Calculated properties

monoclinic ZnHgO2 [C2/c] (biaxial ε_∥ = -3%, (001) plane) was studied in LAK, where its calculated VBM–CBM gap equals 1.34 eV.
monoclinic SrClBr [P21/m] was studied in HSE06 hybrid DFT, where its calculated VBM–CBM gap equals 6.20 eV.
Within HSE06 hybrid DFT, trigonal InGa2AsSb2 [P3m1] (biaxial ε_∥ = -1.2%, (0001) plane) is found to have a calculated VBM–CBM gap of 0.00 eV.
Within HSE06+D3(BJ), orthorhombic OsOBr2 [Immm] is found to have a calculated VBM–CBM gap of 0.00 eV.
tetragonal BaSr3Ni4Si4 [I4mm] (biaxial ε_∥ = +2.25%, (100) plane) was studied in HSE06 hybrid DFT, where its calculated VBM–CBM gap equals 0.00 eV.
Within TASK, tetragonal BeZnTe2 [I-42d] is found to have a calculated VBM–CBM gap of 3.03 eV.
orthorhombic BiNO2F6 [Cmmm] (P = 1.5 GPa) was studied in DFT-LDA, where its calculated VBM–CBM gap equals 2.91 eV.
Within HSE06 hybrid DFT, Ga3BN2P2 [P-4m2] (on the lattice of Al3BN2P2) is found to have a calculated VBM–CBM gap of 1.16 eV.
Within HSEsol, orthorhombic TaIrAl [Imma] is found to have a calculated VBM–CBM gap of 0.00 eV.
Within HSE06+D3(BJ), hexagonal ZrS2 [P63mc] is found to have a calculated VBM–CBM gap of 1.78 eV. In the lab, ZrS2 (1T octahedral layered, P-3m1) shows a band gap of 1.68 eV.
trigonal PbCd3S2Te2 [P3m1] was studied in HSE12s, where its calculated VBM–CBM gap equals 1.14 eV.
orthorhombic In2GaAs3 [Cmc21] was studied in DFT (PBEsol), where its calculated VBM–CBM gap equals 0.00 eV.
Within DFT-LDA, trigonal ZrCo2P2 [P-3m1] is found to have a calculated VBM–CBM gap of 0.00 eV.
Within HSE06 hybrid DFT, TiAuAl [P-62m] (on the lattice of TiIrAl) is found to have a calculated VBM–CBM gap of 0.00 eV.
PbSnSSe [R3m] was studied in r2SCAN meta-GGA (remark: doubtful: the gap is so narrow that the bands may be crossed or inverted), where its calculated VBM–CBM gap equals 0.12 eV.
Within DFT-LDA, monoclinic TiAl5 [Cm] is found to have a calculated VBM–CBM gap of 0.00 eV.